1. Ta$_2$Nb$_4$AsP$_5$ in Imm2: DFT (PBEsol) lattice constant a 3.327 Å, lattice constant b 3.342 Å, lattice constant c 34.06 Å, density 8.448 g/cm³, mean distance to the nearest neighbour 2.521 Å, shortest distance from Nb to its first shell of neighbours 2.507 Å
2. Ta3SbSe10 in P4mm: MACE-MPA-0 (machine-learned potential) formation energy -0.14 eV per atom
3. ordered ZnSe$_{0.5}$Te$_{0.5}$ in R3m: DFT (PBE) electron effective mass 0.08 electron masses
4. Ta$_4$CN$_3$ in P$\bar{3}$m1: DFT (PBEsol) formation energy -0.99 eV per atom
5. RbYS$_2$ in R$\bar{3}$m: DFT (PBEsol) (remark: without LO-TO splitting) highest zone-center phonon 269 cm⁻¹
6. cubic RbPbI$_3$ in Pm$\bar{3}$m: revPBE formation energy -1.02 eV per atom
7. cubic diamond (C): revTPSS calculated band gap 4.04 eV; vs expt.: band gap 5.47 eV (diamond, undoped)
8. Ag2ZnSnH8 in P3m1: AM05 (remark: doubtful: it includes the strain energy of another functional's geometry) formation energy 0.49 eV per atom
9. SbNbP2Cl2 in P-6m2, at 1 GPa: PBE+D3(BJ) change in volume -2.998 %
10. TiTaSnSe$_6$ in P3m1, under 4 GPa: MS2 density of states within about 0.2 eV of the Fermi level 0.298 states/eV per atom
11. NaGaOTe in R3m, under 2 GPa: AM05 density of states within about 0.2 eV of the Fermi level 0.578 states/eV per atom
12. Au in Fm$\bar{3}$m: DFT (LDA) density of states within about 0.2 eV of the Fermi level 0.281 states/eV per atom, mean Fermi velocity 13.43 10⁵ m/s, shear modulus (Hill average) 26.43 GPa, Young's modulus (Hill average) 75.86 GPa, elastic constant C11 213.4 GPa, elastic constant C12 184.5 GPa; vs expt.: shear modulus 27 GPa, Young's modulus 78 GPa (isotropic), C11 186 GPa (fcc), C12 162.98 GPa (single crystal, 296.5 K)